Calculated properties

tetragonal Sr4Ca11CuO16 in I4/mmm, No. 139
functional: r²SCAN0
remark: the magnetic order is undecided
net magnetic moment μ: 0.0 Bohr magnetons per atom

monoclinic LaBi3Te6 in P21/m, No. 11
functional: DFT (r2SCAN)
net magnetic moment μ: 0.0 Bohr magnetons per atom

hexagonal MgZr6Sn in P-6m2, No. 187
functional: DFT (r2SCAN)
calculated band gap: 0.0 eV

hexagonal tantalum nitride in P63/mmc, No. 194
functional: DFT (r2SCAN)
heat of formation: -1.0 eV/atom
lab value: TaN (hexagonal): formation enthalpy = -252.5 kJ/mol

antifluorite potassium selenide
functional: r²SCAN+rVV10
heat of formation: -1.3 eV/atom
lab value: formation enthalpy = -395 kJ/mol (298 K)

anti-Ruddlesden-Popper Ca4Sb2O(1 1 0) surface, slab: large
functional: the study of adsorption in HSE06 (starting from r²SCAN+rVV10's structures)
remark: at this coverage
H adsorption energy (HSE06): 0.70 eV

Pd3CuGa4 in R3, neutral Pd vacancy, Pd-rich
functional: DFT (r2SCAN)
ΔE_f: 1.7 eV

TlAsO2 in Pbcm
functional: hybrid DFT (HSE06)
calculated smallest valence-to-conduction band separation at the same k-point: 3.48 eV
calculated band gap in the presence of spin-orbit coupling: 3.28 eV

tetragonal calcium monofluoride in P4/nmm, No. 129
functional: r²SCAN+rVV10
isolated-layer ionization energy IE (work function if metallic): 3.90 eV
vacuum potential step across an isolated monolayer: 0.00 eV
calculated bandgap difference ΔE_g (isolated layer minus bulk crystal): 0.00 eV
areal magnetization of an isolated monolayer: 0 μB per nm²
energy cost of exfoliation per unit area (ΔE_exf): 101.5 meV Å⁻²

orthorhombic FeNi5Al2 in Cmmm, No. 65
functional: DFT (r2SCAN)
maximum on-site magnetic moment: 2.91 μ_B
net magnetization: 0.54 T
absolute value of the spin polarization at E_F: 48 %
magnetic energy difference ΔE = E_other − E_FM (lowest-energy other order): 57 meV per magnetic atom

VNi15Ge4 in P4/mmm
functional: DFT (r2SCAN)
minimum site-exchange energy of two unlike atoms: 0.15 eV

CaNb2O4 in Pbcm
functional: DFT (r2SCAN)
calculated smallest valence-to-conduction band separation at the same k-point: 1.78 eV

sphene (calcium titanium silicate) in C2/c, No. 15
functional: DFT (r2SCAN)
volume: 12 Å3/atom
lab value: volume = 11.43 Å³/atom (diffraction)

trigonal TiNi15Si24 in P3m1, No. 156
functional: DFT (r2SCAN)
heat of formation: -0.3 eV/atom

Zn2In2O5 in R3m, (10-11) surface
functional: DFT (r2SCAN)
γ_surf: 1.1 J m-2

HfNbGaC in P-3m1
functional: DFT (r2SCAN)
surface energy γ of the lowest-energy face in its most stable termination: 1.85 J m-2
work function Φ for the most stable facet and termination: 4.33 eV

tetragonal strontium magnesium tungstate
functional: HSE06 with spin-orbit coupling where it matters, over all directions
average electron effective mass: 1.45 m_e

TaSi in Immm
functional: DFT (r2SCAN)
density: 10.62 g/cm³
ΔE vs. competing phases: 88 meV atom⁻¹
E_coh: 6.77 eV/atom
D(E_F): 0.14 per eV per atom

trigonal Hg4CdS5(11-21) surface in P3m1, No. 156
functional: r²SCAN+rVV10
γ_surf: 0.4 J m-2

cubic Ba2PbUO6 in Fm-3m, No. 225
functional: derived from a search for surface states (r²SCAN+rVV10)
bulk bandgap retention at the surface with a semilocal functional: 84 %

MgCd2S3 in Cmc21, (310) surface
functional: DFT (r2SCAN)
γ_surf: 0.5 J m-2

cubic MgHf3 in Pm-3m, No. 221
functional: DFT (r2SCAN)
heat of formation: 0.1 eV/atom

tetragonal Bi2RuO6 in P42/mnm, No. 136
functional: DFT (r2SCAN)
maximum on-site magnetic moment: 1.20 μ_B
net magnetization: 0.00 T
absolute value of the spin polarization at E_F: 0.00 %
magnetic energy difference ΔE = E_other − E_FM (lowest-energy other order): -14 meV per magnetic atom

La2PbTe in P4/mmm, neutral Te vacancy, Te-rich
functional: r²SCAN+rVV10
ΔE_f: 4.9 eV

monoclinic gadolinium pyrosilicate in P21/c, No. 14, H_i
functional: DFT (r2SCAN)
remark: may include the filling of a band
interstitial hydrogen binding energy: -2.21 eV

orthorhombic NbGe(2 1 0) surface in Pnma, No. 62
functional: DFT (r2SCAN)
r2SCAN energy change on adsorption of H2 without dissociation: -0.29 eV

L21 Ru2FeSi(1 1 1) surface
functional: DFT (r2SCAN)
γ_surf: 3.0 J m-2

Ag24OsP7Te32 in P1
functional: r²SCAN+rVV10
volume: 29 Å3/atom

monoclinic NdSBr in P21/c, No. 14
functional: G0W0 with the Bethe-Salpeter equation (from r²SCAN)
remark: 4f levels left out
calculated optical energy gap from BSE on top of G0W0: 3.78 eV
lowest direct excitonic transition energy from G₀W₀ and the Bethe–Salpeter equation: 3.83 eV
calculated excitonic binding energy entering the optical bandgap: 0.46 eV

monoclinic Cu2SnSe2S in Cc, No. 9
functional: hybrid DFT (HSE06)
calculated smallest valence-to-conduction band separation at the same k-point: 0.28 eV
calculated band gap in the presence of spin-orbit coupling: 0.24 eV

monoclinic indium gallium zinc oxide in Cm, No. 8, elements: metals
functional: DFT (r2SCAN)
minimum site-exchange energy of two unlike atoms: 0.18 eV

monoclinic Ca8HfTi15O40 in Cm, No. 8
functional: r²SCANh
heat of formation: -3.4 eV/atom